Simulation summary

Within r2SCAN, O8 Si3 Sn1 [P3] (at p = 1.5 GPa) is found to have a mean electron mass of 0.73 electron masses. Within PBE, Ca2 O6 Pt1 V1 [C2/m] is found to have a volume of 11.4 Å³ per atom. Within LDA, ilmenite-type ZnTiO₃ [R-3] is found to have a lowest optical phonon at the zone centre (negative if imaginary) of 143.9 cm⁻¹, a mean electronic relative permittivity of 5.948, a long-wavelength refractive index (mean over directions) of 2.439 and a birefringence (extraordinary less ordinary index) of -0.237. GaAl7N8 [P3m1] was studied in PET-OMat-S (machine-learned potential), where its volume equals 10.8 Å³ per atom. Cs1 F6 Pb2 Rb1 [P4/mmm] was studied in PBEsol, where its hole mass (harmonic mean over directions) equals 0.344 m_e. β-Ge3N4 [P63/m] was studied in PET-OMat-S (machine-learned potential), where its volume equals 12.7 Å³ per atom. Cd1 Se1 Sn1 Te1 [R3m] was studied in rVV10 (remark: without LO-TO splitting), where its top optical phonon equals 124 cm⁻¹. Within r2SCAN, Mn1 Te1 [P6₃/mmc] (at p = 4 GPa) is found to have a net moment of 0.00 μB per atom. tetragonal AgI was studied in PET-MAD-S 1.6+D3(BJ) (machine-learned potential), where its volume equals 31.4 Å³ per atom. Measurements on AgI (P6mm) find a volume of 34.45 Å³/atom (diffraction). Cd2 S1 Te1 [P3m1] ((0001)-plane biaxial strain: +3%) was studied in LDA, where its energy relative to the unstrained cell equals 13.07 meV/atom and its mean in-plane stress, positive in tension equals 2.346 GPa. C1 Mo1 N1 Ti1 [R3m] was studied in r2SCAN+rVV10, where its density of states within about 0.2 eV of the Fermi level equals 0.369 states/eV per atom and its mean Fermi velocity equals 5.494 10⁵ m/s. Ba2 O6 Pb1 Ti1 [P4/mmm] was studied in r2SCAN, where its theoretical smallest direct gap equals 0.713 eV. InGaTe2 [I222] was studied in PBE, where its lattice constant a equals 6.985 Å, its lattice constant b equals 8.372 Å, its lattice constant c equals 8.459 Å, its density equals 5.904 g/cm³, its mean distance to the nearest neighbour equals 2.906 Å and its shortest distance from Ga to its first shell of neighbours equals 2.690 Å. Co2PtCu4 [R3m] was studied in EAM (force field), where its volume equals 12.0 Å³ per atom. Within PBEsol, rocksalt AlN ((111)-plane biaxial strain: +2%) is found to have an energy relative to the unstrained cell of 14.09 meV/atom and a mean in-plane stress, positive in tension of 13.31 GPa. Ga3 Lu1 O6 [Cm] was studied in rSCAN (remark: doubtful: it includes the strain energy of another functional's geometry), where its energy of formation equals -2.52 eV per atom. Within PET-MAD-S 1.6 (machine-learned potential), Si4 Ti3 W1 [Pm] is found to have a volume of 14.4 Å³ per atom. Mg2Zn5O7 [R3m] was studied in HSE06, where its theoretical smallest direct gap equals 2.699 eV. Ge1 Ni1 Pd1 Si1 [P2₁/m] (+4.5% biaxial (001) strain at constant perpendicular cell length) was studied in PBE, where its mean distance to the nearest neighbour equals 2.433 Å, its shortest distance from Pd to its first shell of neighbours equals 2.488 Å and its longest distance from Pd to its first shell of neighbours equals 2.963 Å. Within PBE, In5 N7 Y2 [R-3m] is found to have a theoretical band gap of 0.84 eV. Within HSE06, an isolated sheet of Ge1 S8 Sn3 (+3% uniaxial strain along the shortest lattice vector, other dimensions fixed) is found to have a theoretical smallest direct gap of 2.079 eV. Within PBE, Fe2CoMn [Imm2] (remark: doubtful) is found to have a density of states within about 0.2 eV of the Fermi level of 1.352 states/eV per atom and a mean Fermi velocity of 2.851 10⁵ m/s. Within PET-OMAD-S (machine-learned potential), NaGaSi2O6 [C2/c] (+2.25% uniaxial strain along [100], other dimensions held) is found to have an energy relative to the unstrained cell of 3.084 meV/atom and a uniaxial stress, positive in tension of 4.035 GPa. Hf5 N1 Si4 [R-3m] was studied in PBEsol, where its volume equals 16.9 Å³ per atom. Ag3 Co1 Cu2 [P4mm] was studied in PET-OMat-S (machine-learned potential), where its bulk modulus equals 113 GPa. Within LDA, orthorhombic perovskite KNbO₃ (remark: doubtful: it includes the strain energy of another functional's geometry) is found to have an energy of formation of -2.89 eV per atom. In the lab, KNbO3 (Amm2) shows a formation enthalpy of -1336 kJ/mol (orthorhombic perovskite, powder, 298 K, oxide melt solution calorimetry with thermochemical cycle). Hf1 S2 Se2 Sn1 [P2/m] was studied in PBE+D3(BJ), where its energy of formation equals -0.94 eV per atom. Within WC, RuIr [P-6m2] (+1% biaxial strain in the (10-10) plane, other dimensions held) is found to have a density of states within about 0.2 eV of the Fermi level of 0.901 states/eV per atom and a mean Fermi velocity of 5.461 10⁵ m/s. Within r2SCAN, Al1 O4 P1 [I-4] ((001)-plane biaxial strain: -1.5%) is found to have a mean electron mass of 0.55 electron masses. O6 Pb2 Ti1 Zr1 [Pmm2] ([100] axis strained uniaxially by -1.5%) was studied in PBEsol, where its theoretical band gap equals 2.28 eV. AlB2-type MgB₂ was studied in PBE+U, where its volume equals 9.6 Å³ per atom. When it is measured, the volume is 9.68 Å³/atom (diffraction). Within PBE, Al1 La3 [Pm-3m] is found to have a density of 5.950 g/cm³, a mean distance to the nearest neighbour of 3.524 Å, a lattice constant a of 4.984 Å and a mean distance from the Al site to its 12 nearest neighbours of 3.524 Å. As measured, Al1 La3 (Pm-3m) has a density of 5.576 g/cm³ (cubic, X-ray density) and a = 5.093 Å (Cu3Au type).